Simulation summary

Crystal; Symmetry; System; experimental value; Method; Remark; Result
CdCl2-type nickelous chloride; R-3m; on the r2SCAN+U+rVV10 structure; cohesive energy = 3.37 eV per atom (heats of formation); RPA; -; cohesive energy 3.17 eV atom⁻¹
Ru3Sn7; Im-3m; -; volume = 20.46 Å³/atom (293 K, diffraction); HSE06; -; atomic volume 20.3 Å³ per atom
2H-molybdenum(IV) selenide; -; -; C11 = 191 GPa (single crystal, micro-Brillouin light scattering), C12 = 49 GPa (single crystal, micro-Brillouin light scattering); r2SCAN0; -; "G_iso 27.3 GPa; aggregate Young's modulus 65.8 GPa; isotropic Poisson's ratio 0.205; c11 192 GPa; c12 47.5 GPa; c13 4.6 GPa"
Ba4Au3Ge20; Pm-3n; -; volume = 23.32 Å³/atom (diffraction); LAK; -; atomic volume 24.9 Å³ per atom
zircon-type terbium(III) phosphate; -; -; -; vdW-DF2, under hydrostatic pressure; -; bulk modulus B 130 GPa
alpha-magnesium dihydride; -; -; volume = 10.27 Å³/atom (diffraction); revPBE; -; atomic volume 10.5 Å³ per atom
CrCl2; Pnnm; -; -; vdW-DF3-opt2; in its own antiferromagnetic order; magnetic moment 0.00 Bohr magnetons per atom
C40 chromium disilicide; -; -; volume = 12.02 Å³/atom (diffraction); OFR2; -; atomic volume 11.6 Å³ per atom
C14 TiCr2; -; -; a = 4.9 Å (hP12); BLYP; -; "unit cell dimension a 4.933 angstrom; unit cell dimension c 7.883 angstrom"
Ti3GeC2; P63/mmc; -; -; r2SCAN+rVV10; -; heat of formation -0.98 eV atom⁻¹
hcp holmium; -; -; ordered moment = 9.5 μB (hexagonal, for Ho, neutron diffraction); r2SCAN+D4; 4f moments left out; Ho spin magnetic moment m_s 0.34 μ_B
CaPtO3; Cmcm; -; -; r2SCAN+D4; -; bulk modulus B 173 GPa
orthorhombic sodium borofluoride; -; -; formation enthalpy = -1844.7 kJ/mol (298 K); r2SCAN+D3; -; heat of formation -3.19 eV atom⁻¹
TbIG (Tb3Fe5O12); Ia-3d; -; saturation moment per atom = 0.91 μB (garnet, saturation moment at 0 K); rev-vdW-DF2; 4f moments left out; magnetic moment 0.25 Bohr magnetons per atom
half-Heusler titanium cobalt antimonide; F-43m; -; -; vdW-DF3-opt2; -; "Ti spin magnetic moment m_s 0.00 μ_B; Co spin magnetic moment m_s 0.00 μ_B"
La2ZrS5; Pnma; -; a = 11.478, b = 8.201, c = 7.38 Å (100 K, diffraction, on the paper's own axes); revPBE+D3; -; "unit cell dimension a 11.255 angstrom; b lattice parameter 8.177 angstrom; unit cell dimension c 7.286 angstrom"
rock-salt BaS; Fm-3m; -; a = 6.37 Å (rocksalt, 298 K); AM05; -; unit cell dimension a 6.366 angstrom
iron(II) orthogermanate (Fe2GeO4); Fd-3m; -; ordered moment = 3 μB (for Fe, give or take 0.1, in a non-coplanar order with six propagation vectors, by neutron diffraction, on a single crystal); optB88-vdW; -; Fe spin magnetic moment m_s 3.40 μ_B
BaSn2S5; Pccn; -; a = 6.674, b = 10.607, c = 11.394 Å (293 K, diffraction, on the paper's own axes); r2SCAN0; -; "unit cell dimension a 6.673 angstrom; b lattice parameter 10.663 angstrom; unit cell dimension c 11.597 angstrom"
filled skutterudite LaRu4P12; -; -; -; vdW-DF2; -; magnetic moment 0.00 Bohr magnetons per atom
Ti2AlC MAX phase; P63/mmc; -; -; OFR2; without LO-TO splitting; maximum zone-center phonon frequency (no LO-TO splitting) 650 cm-1
beta-selenium(IV) chloride; -; -; -; PBE0; it relaxed far from the starting structure; computed direct gap E_g^dir 4.87 eV
geikielite (magnesium titanium trioxide); R-3; -; -; revPBE+D3; -; electronic dielectric constant 4.69
trithorium tetranitride (Th3N4); R-3m; -; -; B3LYP; -; computed direct gap E_g^dir 3.41 eV
KYbSiS4; P2_1; -; -; MS2; -; heat of formation -1.42 eV atom⁻¹
CsGdHgSe3; Cmcm; -; volume = 31.44 Å³/atom (153 K, diffraction); HSE06; -; atomic volume 32.8 Å³ per atom
Li2SO4·H2O; P2_1; -; formation enthalpy = -1736 kJ/mol for Li2SO4(H2O), or -1.799 eV/atom (298.15 K); r2SCAN+D3; -; heat of formation -1.77 eV atom⁻¹
hexagonal lanthanum sesquioxide; -; -; a = 3.938, c = 6.136 Å (hexagonal, precipitate in Ti alloy); revPBE+D3; -; "unit cell dimension a 3.923 angstrom; unit cell dimension c 6.101 angstrom"
anglesite (plumbous sulfate); Pnma; -; formation enthalpy = -919.73 kJ/mol (orthorhombic, 298 K); SCAN; -; heat of formation -1.57 eV atom⁻¹
BaMnF4; Cmc21; -; a = 4.22, b = 15.1, c = 6 Å (255 K, diffraction, on the paper's own axes); SCAN; -; "unit cell dimension a 4.232 angstrom; b lattice parameter 14.961 angstrom; unit cell dimension c 5.935 angstrom"
Na2Mg(CO3)2; R-3; -; -; r2SCAN; -; "c33 110 GPa; c44 26.4 GPa; c66 69.6 GPa"
wurtzite aluminium nitride; P6_3mc; on the r2SCAN structure; electronic permittivity = 4.6; r2SCAN with independent particles and HSE06's gap; -; electronic dielectric constant 3.97